Computed values

* trigonal GaAl<sub>2</sub>N<sub>3</sub> (P-3m1), at 4 GPa: MS-PBEl calculated E<sub>gap</sub> 3.31 eV [lab value: GaAl2N3 (alloy, P63mc): band gap = 4.87 eV (film, optical transmittance and reflectance)]
* In2LuAlS6 (R3): r²SCAN+SOC calculated E<sub>gap</sub> 2.04 eV
* KRb3Tl4S4 (P3m1): r2SCAN meta-GGA calculated E<sub>gap</sub> 1.86 eV
* cubic Sr<sub>3</sub>GeO<sub>5</sub> (P-43m): HSE12 calculated E<sub>gap</sub> 4.31 eV
* orthorhombic ZrIn<sub>3</sub> (Fmmm): DFT (PBEsol) calculated E<sub>gap</sub> 0.00 eV
* cubic ScNiAs (F-43m), biaxially strained by -1.5% in the (001) plane: rSCAN calculated E<sub>gap</sub> 0.53 eV
* monoclinic strontium gallate (P2<sub>1</sub>/m): r²SCAN0 calculated E<sub>gap</sub> 6.17 eV [lab value: SrGa2O4 (phase not stated): optical gap = 4.7 eV (optical absorption)]
* monoclinic Li<sub>2</sub>CdThTe<sub>4</sub> (P2/m): HSE06 hybrid DFT calculated E<sub>gap</sub> 1.31 eV
* rhombohedral AlBP<sub>2</sub> (R3m), at 2 GPa: PBE0 calculated E<sub>gap</sub> 1.93 eV
* tetragonal YVIr<sub>2</sub>Al (I-4m2): HSEsol calculated E<sub>gap</sub> 0.00 eV
* tetragonal Ba<sub>2</sub>TeO (P4/mmm): HSE06 hybrid DFT calculated E<sub>gap</sub> 2.02 eV [lab value: Ba2TeO (P4/nmm): optical gap = 3.0 eV (approximate value)]
* monoclinic dialuminum tritelluride (Cc): DD-RSH-CAM calculated E<sub>gap</sub> 2.33 eV [lab value: Al2Te3 (phase not stated): band gap = 2.5 eV]
* tetragonal monostrontium ruthenate (I4/mcm), biaxially strained by -1% in the (110) plane: DFT (PBEsol) calculated E<sub>gap</sub> 0.00 eV [lab value: unstrained SrRuO3 (phase not stated): band gap = 0 eV (metallic, no gap)]
* tetragonal CrAl<sub>3</sub> (I4/mmm): r²SCAN+rVV10 (remark: not the ground state) calculated E<sub>gap</sub> 0.00 eV
* rhombohedral chromic fluoride (R-3c): r²SCAN+SOC calculated E<sub>gap</sub> 2.07 eV
* tetragonal ScInAl<sub>2</sub>N<sub>4</sub> (P-4m2): HSE06 hybrid DFT calculated E<sub>gap</sub> 3.08 eV
* tetragonal ZrMoN (P4/nmm), at 16 GPa: optB88-vdW calculated E<sub>gap</sub> 0.00 eV
* Ba3FeBi2O9 (P-3m1), at 1.5 GPa: DFT (PBEsol) calculated E<sub>gap</sub> 0.00 eV
* monoclinic ZrTeS<sub>4</sub> (P2/m), sheared by +3.6% between the [100] and [010] axes: SOGGA11-X calculated E<sub>gap</sub> 2.99 eV
* rhombohedral ordered GaP<sub>0.6</sub>Sb<sub>0.4</sub> (R3m), uniaxial [11-20] strain of +1.6%, laterally clamped: DFT (PBEsol) calculated E<sub>gap</sub> 0.00 eV
* trigonal AlGa<sub>3</sub>N<sub>2</sub>P<sub>2</sub> (P3m1), fixed AlGa<sub>3</sub>N<sub>2</sub>As<sub>2</sub> cell: DFT (PBEsol) calculated E<sub>gap</sub> 0.00 eV
* Al2PAs (P3m1): DFT-LDA calculated E<sub>gap</sub> 1.58 eV
* cubic Mg<sub>6</sub>GeO<sub>8</sub> (Fm-3m), at 3 GPa: Hartree-Fock calculated E<sub>gap</sub> 15.25 eV
* tetragonal ScY<sub>4</sub>N<sub>5</sub> (I4/m), fixed ScIn<sub>4</sub>N<sub>5</sub> cell: HSE06 hybrid DFT calculated E<sub>gap</sub> 0.79 eV